Simulation summary

formula	space group	case	functional	V/N [Å³ per atom]	measured
Ti2PtNiGe2	R3m	-	DFT-PBEsol	16.0	-
palladium monosilicide	F-43m	-	HISS	19.6	PdSi (Pnma): volume = 14.65 Å³/atom (diffraction)
BaNbP2O8	P-3m1	-	DFT-r2SCAN	14.7	-
C4H2N4S4	C2/c	at 4.5 GPa	r²SCAN+D3(BJ)-ATM	11.9	C4H2N4S4 (C2/c) at ambient pressure: volume = 15.05 Å³/atom (291 K, diffraction)
ordered Ti2PdSi1.5Ge0.5	Amm2	-	HSEsol	14.5	-
Ag2CuAsS4	Fmm2	-	MACE-MPA-0 (machine-learned potential)	21.6	-
CaSnS2	P4/nmm	started as Pmn21	PET-OMat-S (machine-learned potential)	24.4	-
PbGeSeO6	P312	+1.5% uniaxial strain along [0001]	DFT (LDA)	12.6	-
Mg2Zn5O7	Imm2	Imm2 order with 29% unlike pairs	DFT-PBEsol	11.9	-
Ca2PdGa3Al4	P-4m2	-	vdW-DF3-opt1	19.1	-
LiNbRhTl	F-43m	-	PET-OMat-S+D3(BJ) (machine-learned potential)	15.8	-
B2 TiAu	Pm-3m	at 7.5 GPa	MS0	16.3	TiAu (Pm-3m) at ambient pressure: volume = 17.23 Å³/atom (diffraction)
Cs2MgH4	I4/mmm	-	DFT-r2SCAN	19.5	Cs2MgH4 (Pnma): volume = 23.59 Å³/atom (diffraction)
AuAg2Sn4	C2/m	+3% biaxial strain in the (001) plane	DFT-r2SCAN	24.1	-
ordered Mg0.4Zn0.6S0.4Te0.6	R3m	-	DFT-PBEsol	26.1	-
Ti3NbSi2	Cmcm	-	PET-OMAD-S (machine-learned potential)	15.3	-
zinc indium selenide	R3m	+2% biaxial strain in the (0001) plane	r²SCAN+D3(BJ)	26.7	unstrained ZnIn2Se4 (I-4): volume = 26.60 Å³/atom (diffraction)
trisilver arsenate	P-43n	-	DFT-PBEsol	14.1	volume = 14.31 Å³/atom (diffraction)
Ca2USb2O10	C2/m	-	r²SCAN+D3(BJ)	13.7	-
silver sesquioxide	Fdd2	+1% biaxial strain in the (100) plane	DFT-PBEsol	12.5	unstrained Ag2O3 (Fdd2): volume = 12.36 Å³/atom (diffraction)
FeTi2Si2	Immm	-	DFT-HSE06	13.5	-
SiO2	P6322	-	DFT-HSE06	15.9	SiO2 (P3221): volume = 12.57 Å³/atom (diffraction)
BaAu2Ge	P6_3/mmc	-	DFT (LDA)	24.6	-
diyttrium trisulfide	Fddd	+1% biaxial strain in the (001) plane	DFT-r2SCAN	26.4	unstrained Y2S3 (P21/m): volume = 23.57 Å³/atom (293 K, diffraction)
Y8Te3	C2/m	-	DFT-PBEsol	28.7	-
CoPdNi4	Pm	-	DFT-PBEsol	11.2	-
Ca3InNSb2	Immm	-	DFT-r2SCAN	25.0	-
HfZrB	P2/m	-	DFT-PBEsol	16.1	-
Ca5Mg	C2/m	-	DFT-PBEsol	37.3	-
C10H10Au2Cl2N2S2	P-1	-	HSE06+D3	13.8	-
MnRh5Cu2	I4/mmm	-0.8% biaxial strain in the (100) plane	DFT-r2SCAN	13.1	-
RuNi2Al3	P-3m1	+0.75% biaxial strain in the (11-20) plane	HSEsol	12.1	-